DFT results

At the r2SCAN level, SnGe₂C₃(010) surface [Imm2] (5.0 Å film, hydrogen-capped) shows an electron affinity of 1.65 eV.

At the HSE06 level, a free-standing 2D crystal of Zr₂Se₃S [Cm] (2 layers) shows a theoretical smallest direct gap of 1.075 eV.

According to PBEsol, MnCo₃ [Pm-3m] (remark: doubtful) has a lattice constant a of 3.425 Å, a density of 9.580 g/cm³, a mean distance to the nearest neighbour of 2.422 Å and a shortest distance between two atoms of 2.422 Å.

According to PBE0@PBE, ZnCd₂STe₂(010) surface [Cm] (4.4 Å film) has an ionization potential of 6.55 eV.

According to PBE, a (111) slab of NiFe₃ (about 8 Å thick) has a density of states within about 0.2 eV of the Fermi level of 1.146 states/eV per atom, a spin polarisation near the Fermi level of -53.72 % and a largest spin moment on one atom of 2.691 μB.

According to r2SCAN, cobalt on the lithium site in MgLi₆Cl₈ [I4/mmm] (1 in 12) has a net spin moment of the cell of 2 μB and a largest spin moment on one atom of 1.882 μB.

According to PBEsol, GaInCu₂O₄ [P-3m1] has a lattice constant a of 3.127 Å and a lattice constant c of 11.52 Å.

According to LDA, cadmium on the copper site in CuSnO₂ [P4mm] (1 in 8) (remark: doubtful: it includes the strain energy of another functional's geometry) has a substitution energy of -1.02 eV.

At the PBE0@PBE level, Al₄PAs₃ [Pmm2] shows a theoretical widest gap near the Fermi level of 2.583 eV and a theoretical gap between filled and empty levels of 2.583 eV.

According to r2SCAN, Te substituting for Se (next to 1 Bi and 2 Sb) in BiSbSe2I2 [Pmn21] (1 in 8) (remark: doubtful: it includes the strain energy of another functional's geometry) has a substitution energy of 0.33 eV.

According to PBEsol, Al₃GaN₄(010) surface [Cm] (6.3 Å film) has a mean distance to the nearest neighbour of 1.832 Å, a distance between the film's outermost nuclei of 4.781 Å and a shortest distance between two atoms of 1.789 Å.

At the LDA level, a free-standing 2D crystal of TaSeS [R3m] (2 layers) shows a theoretical band gap of 0.00 eV. Experiment gives bulk TaSeS (phase not stated) a band gap of 0 eV (a metal, no gap).

According to PET-MAD-S 1.6 (machine-learned potential), 4H-germanium [P6₃/mmc] has a volume of 23.0 Å³ per atom. Experiment gives Ge (Fd-3m) a volume of 22.63 Å³/atom (diffraction).

At the PBE level, NiPtGeSi(100) surface [Pmn2₁] (7.1 Å film) shows a density of states at the Fermi level of 0.380 states/eV per atom.

According to HSE06, selenium (Se) [C2] has a theoretical band gap of 1.12 eV. Experimentally, Se (grey selenium) has a band gap of 1.8 eV (300 K).

At the MS2 level, a neutral hafnium vacancy (site 1 of 3) in Zr₃Hf₃CN₅ [Cm] (36-atom cell, from the pure elements) (remark: doubtful: it includes the strain energy of another functional's geometry) shows a formation energy of 5.11 eV.

According to HSE06, 2H-aluminum phosphide(11-20) surface (15.5 Å film) has a theoretical smallest direct gap of 2.643 eV. As measured, bulk AlP (F-43m) has a smallest direct gap of 3.62 eV.

At the PBE level, NiCoHfSi₂(100) surface [I-4m2] (5.6 Å film) shows a surface energy of 2.34 J/m².

At the r2SCAN level, ilmenite-type nickel(II) titanate(0001) surface (9.0 Å film) (remark: not the ground state) shows a largest spin moment on one atom of 1.554 μB.

According to revPBE, the (110) surface of chalcopyrite CuGaS2 [I-42d] (5.7 Å film) (remark: doubtful: it includes the strain energy of another functional's geometry) has a surface energy of 0.30 J/m².

At the r2SCAN level, Al₃InAs₄(010) surface [Cm] (6.1 Å film) shows an electron affinity of 4.38 eV.

According to vdW-DF-cx, wurtzite zinc oxide(10-10) surface [P6₃mc] (11.4 Å film) (remark: doubtful: it includes the strain energy of another functional's geometry) has a surface energy of 1.09 J/m².

At the PBE level, neutral antisite gallium on the magnesium sublattice in Ga₂TlLa₃Mg₃ [P3] (27-atom cell) shows a mean outward shift of the defect site's first shell of neighbours of -0.019 Å and a largest shift of a host atom of 0.079 Å.

At the PBE level, RhLaSi₃(100) surface [I4mm] (8.5 Å film) (remark: doubtful: it includes the strain energy of another functional's geometry) shows a surface energy of 1.13 J/m².

At the PBEsol level, Ga4ScAl3O12 [P1] shows a density of 4.753 g/cm³, a mean distance to the nearest neighbour of 1.836 Å, a lattice constant a of 6.069 Å, a lattice constant b of 6.319 Å, a lattice constant c of 6.509 Å and a mean distance from Al to its 4 nearest neighbours of 1.831 Å.

At the r2SCAN level, Al₃Rh(110) surface [P4/mmm] (10.1 Å film) shows a density of states within about 0.2 eV of the Fermi level of 0.559 states/eV per atom.

According to PET-OMat-S (machine-learned potential), Si₂GeC [P-4m2] has a shear modulus (Hill average) of 51.84 GPa, a Young's modulus (Hill average) of 135.0 GPa, a Poisson's ratio (Hill average) of 0.302, a longitudinal speed of sound in a polycrystal of 6.928 km/s, a transverse speed of sound in a polycrystal of 3.689 km/s and an elastic Debye temperature of 493.8 K.

According to PBEsol, Pd₃PtNi₂Si₃ [Amm2] has a volume of 13.2 Å³ per atom.

At the r2SCAN level, Ti₃TaSi₄ [Pmmm] shows a lattice constant a of 3.589 Å, a lattice constant b of 4.363 Å and a lattice constant c of 7.549 Å.

At the PET-OMat-S (machine-learned potential) level, Pt₆Si₃Ge [C2/m] shows a transverse speed of sound in a polycrystal of 2.144 km/s and an elastic Debye temperature of 287.3 K.

According to PBEsol, TiGe₂O₆ [C2] (remark: doubtful) has a hole mass (harmonic mean over directions) of 3.848 m_e.

At the PBE level, a neutral oxygen vacancy (site 3 of 3) in Ti₂PbBaO₆ [Imm2] (30-atom cell) shows a mean outward shift of the defect site's first shell of neighbours of 0.088 Å and a largest shift of a host atom of 0.140 Å.